DFT results

tetragonal PbCdZn₆Se₈ (P-42m); PBEsol (remark: doubtful: the cell is unstable against strain in DFT); elastic stiffness constant C11 72.89 GPa; elastic stiffness constant C12 48.76 GPa; elastic stiffness constant C13 48.74 GPa; elastic stiffness constant C33 73.55 GPa; elastic stiffness constant C44 -11.16 GPa
tetragonal CaAu₂P₄ (I4/mmm); SevenNet-0 (machine-learned potential) (remark: doubtful: it relaxed to a cell whose proportions differ from the given one's by over 8%); elastic stiffness constant C11 83.69 GPa; elastic stiffness constant C12 67.40 GPa; elastic stiffness constant C13 59.47 GPa; elastic stiffness constant C33 124.0 GPa; elastic stiffness constant C44 6.85 GPa
CsOsF6 (R-3); SevenNet-0 (machine-learned potential); elastic stiffness constant C11 23.20 GPa; elastic stiffness constant C12 7.97 GPa; elastic stiffness constant C13 4.47 GPa; elastic stiffness constant C33 21.07 GPa; elastic stiffness constant C44 -0.40 GPa
trigonal HfMo₂Si₂C₅ (P3m1); PBEsol (remark: doubtful: the cell is unstable against strain in DFT); elastic stiffness constant C11 313.4 GPa; elastic stiffness constant C12 138.8 GPa; elastic stiffness constant C13 141.1 GPa; elastic stiffness constant C33 421.8 GPa; elastic stiffness constant C44 -78.42 GPa
Ru3NbN4 (Pm-3m); GAM (remark: doubtful: the cell is unstable against strain in DFT); elastic stiffness constant C11 417.3 GPa; elastic stiffness constant C12 176.6 GPa; elastic stiffness constant C44 -39.96 GPa
Ta2WTi2C5 (P3m1); PBEsol (remark: doubtful: the cell is unstable against strain in DFT); elastic stiffness constant C11 504.3 GPa; elastic stiffness constant C12 169.9 GPa; elastic stiffness constant C13 140.6 GPa; elastic stiffness constant C33 719.5 GPa; elastic stiffness constant C44 -195.9 GPa
cubic MgAuCuSn (F-43m); PBEsol (remark: doubtful: the cell is unstable against strain in DFT); elastic stiffness constant C11 77.16 GPa; elastic stiffness constant C12 95.37 GPa; elastic stiffness constant C44 13.78 GPa
Ga4SiGe3O14 (R-3m); MACE-MPA-0 (machine-learned potential); elastic stiffness constant C11 232.3 GPa; elastic stiffness constant C12 113.5 GPa; elastic stiffness constant C13 165.0 GPa; elastic stiffness constant C33 379.4 GPa; elastic stiffness constant C44 89.92 GPa
SrSWO6 (P3); SevenNet-0 (machine-learned potential); elastic stiffness constant C11 53.75 GPa; elastic stiffness constant C12 68.56 GPa; elastic stiffness constant C13 27.51 GPa; elastic stiffness constant C33 37.39 GPa; elastic stiffness constant C44 17.18 GPa
tetragonal Au₃GeBi₂ (I4/mmm); SevenNet-0 (machine-learned potential) (remark: doubtful: it relaxed to a cell whose proportions differ from the given one's by over 8%); elastic stiffness constant C11 64.34 GPa; elastic stiffness constant C12 67.72 GPa; elastic stiffness constant C13 71.95 GPa; elastic stiffness constant C33 111.2 GPa; elastic stiffness constant C44 -30.38 GPa
cubic Cs₂LiIrO₆ (Fm-3m); MACE-MPA-0+D3(BJ) (machine-learned potential); elastic stiffness constant C11 29.66 GPa; elastic stiffness constant C12 43.11 GPa; elastic stiffness constant C44 22.65 GPa
rhombohedral AgTaF₆ (silver hexafluorotantalate) (R-3m); SevenNet-l3i5 (machine-learned potential) (remark: doubtful: the cell is unstable against strain in DFT); elastic stiffness constant C11 16.38 GPa; elastic stiffness constant C12 55.03 GPa; elastic stiffness constant C13 12.97 GPa; elastic stiffness constant C33 17.97 GPa; elastic stiffness constant C44 7.27 GPa
tetragonal TaNbZn (P4/nmm); PBEsol (remark: doubtful: the cell is unstable against strain in DFT); elastic stiffness constant C11 171.5 GPa; elastic stiffness constant C12 165.4 GPa; elastic stiffness constant C13 123.5 GPa; elastic stiffness constant C33 239.2 GPa; elastic stiffness constant C44 -19.04 GPa
MoAgZn2 (P4/mmm); PET-OMat-S (machine-learned potential); elastic stiffness constant C11 239.9 GPa; elastic stiffness constant C12 64.03 GPa; elastic stiffness constant C13 86.64 GPa; elastic stiffness constant C33 152.0 GPa; elastic stiffness constant C44 59.04 GPa
CaSnN2 (P4/nmm); PBEsol (remark: doubtful: the cell is unstable against strain in DFT); elastic stiffness constant C11 73.94 GPa; elastic stiffness constant C12 199.7 GPa; elastic stiffness constant C13 59.10 GPa; elastic stiffness constant C33 217.4 GPa; elastic stiffness constant C44 36.65 GPa
tetragonal GdGaAl₃ (I4mm); SevenNet-l3i5 (machine-learned potential); elastic stiffness constant C11 84.90 GPa; elastic stiffness constant C12 59.38 GPa; elastic stiffness constant C13 56.75 GPa; elastic stiffness constant C33 108.3 GPa; elastic stiffness constant C44 -34.46 GPa
rhombohedral Cd₂Au₃Si (R-3m); SevenNet-0 (machine-learned potential) (remark: doubtful: it relaxed to a cell whose proportions differ from the given one's by over 8%); elastic stiffness constant C11 100.3 GPa; elastic stiffness constant C12 90.67 GPa; elastic stiffness constant C13 89.65 GPa; elastic stiffness constant C33 180.8 GPa; elastic stiffness constant C44 8.77 GPa
tetragonal Pd₃CuIn₂ (P4/mmm); MACE-MPA-0 (machine-learned potential); elastic stiffness constant C11 118.8 GPa; elastic stiffness constant C12 119.7 GPa; elastic stiffness constant C13 107.5 GPa; elastic stiffness constant C33 150.1 GPa; elastic stiffness constant C44 54.69 GPa
BaLaIn2 (P4/mmm); PET-OMAD-S (machine-learned potential); elastic stiffness constant C11 31.71 GPa; elastic stiffness constant C12 41.96 GPa; elastic stiffness constant C13 28.05 GPa; elastic stiffness constant C33 40.82 GPa; elastic stiffness constant C44 23.42 GPa
cubic BaSrSi₄ (F-43m); MACE-MPA-0 (machine-learned potential); elastic stiffness constant C11 37.92 GPa; elastic stiffness constant C12 11.52 GPa; elastic stiffness constant C44 -5.39 GPa
body-centered cubic vanadium; PET-OMAD-S (machine-learned potential); elastic stiffness constant C11 214.2 GPa; elastic stiffness constant C12 136.2 GPa; elastic stiffness constant C44 -5.29 GPa; highest Gamma-point phonon wavenumber of the calculated cell 269.4 cm^-1; vs measured: C11 = 237 GPa, C12 = 119 GPa (single crystal, 300 K), C44 = 43.2 GPa (cubic, single crystal, 300 K)
cubic RbYRuH₆ (F-43m); N12 (remark: doubtful: the cell is unstable against strain in DFT); elastic stiffness constant C11 107.4 GPa; elastic stiffness constant C12 32.60 GPa; elastic stiffness constant C44 -33.27 GPa
SbAlO2S (P4mm); PBEsol (remark: doubtful: the cell is unstable against strain in DFT); elastic stiffness constant C11 225.0 GPa; elastic stiffness constant C12 130.6 GPa; elastic stiffness constant C13 68.30 GPa; elastic stiffness constant C33 135.8 GPa; elastic stiffness constant C44 -13.77 GPa
VRh (Pm-3m); MACE-MPA-0 (machine-learned potential) (remark: doubtful: the cell is unstable against strain in DFT); elastic stiffness constant C11 55.86 GPa; elastic stiffness constant C12 203.4 GPa; elastic stiffness constant C44 76.00 GPa
rhombohedral InRhTe₂ (R-3m); MACE-MPA-0 (machine-learned potential); elastic stiffness constant C11 41.62 GPa; elastic stiffness constant C12 25.70 GPa; elastic stiffness constant C13 23.08 GPa; elastic stiffness constant C33 65.30 GPa; elastic stiffness constant C44 -0.49 GPa
CuAlO2 (I-42d); MACE-MPA-0 (machine-learned potential); elastic stiffness constant C11 135.8 GPa; elastic stiffness constant C12 147.5 GPa; elastic stiffness constant C13 115.8 GPa; elastic stiffness constant C33 177.8 GPa; elastic stiffness constant C44 50.85 GPa
trigonal NaPbIrH₆ (P3m1); PET-OMAD-S (machine-learned potential); elastic stiffness constant C11 65.99 GPa; elastic stiffness constant C12 18.99 GPa; elastic stiffness constant C13 -1.08 GPa; elastic stiffness constant C33 50.36 GPa; elastic stiffness constant C44 0.89 GPa
cubic Hf₂AgGa (Fm-3m); PET-MAD-S 1.6 (machine-learned potential); elastic stiffness constant C11 111.5 GPa; elastic stiffness constant C12 129.5 GPa; elastic stiffness constant C44 32.80 GPa
tetragonal Co₂RhAl (P4/mmm); PET-OMat-S (machine-learned potential) (remark: doubtful: the cell is unstable against strain in DFT); elastic stiffness constant C11 168.2 GPa; elastic stiffness constant C12 219.6 GPa; elastic stiffness constant C13 120.5 GPa; elastic stiffness constant C33 208.5 GPa; elastic stiffness constant C44 83.26 GPa
rhombohedral Pb₄HgSTe₄ (R-3m); PBEsol (remark: doubtful: the cell is unstable against strain in DFT); elastic stiffness constant C11 58.85 GPa; elastic stiffness constant C12 51.18 GPa; elastic stiffness constant C13 39.92 GPa; elastic stiffness constant C33 65.34 GPa; elastic stiffness constant C44 -16.05 GPa
rhombohedral TiSiCSn (R3m); PET-OMat-S (machine-learned potential) (remark: doubtful: the cell is unstable against strain in DFT); elastic stiffness constant C11 104.3 GPa; elastic stiffness constant C12 56.51 GPa; elastic stiffness constant C13 59.67 GPa; elastic stiffness constant C33 242.2 GPa; elastic stiffness constant C44 -79.91 GPa
CsNaO (P4/nmm); SevenNet-l3i5+D3(BJ) (machine-learned potential); elastic stiffness constant C11 67.60 GPa; elastic stiffness constant C12 4.21 GPa; elastic stiffness constant C13 14.60 GPa; elastic stiffness constant C33 6.18 GPa; elastic stiffness constant C44 6.54 GPa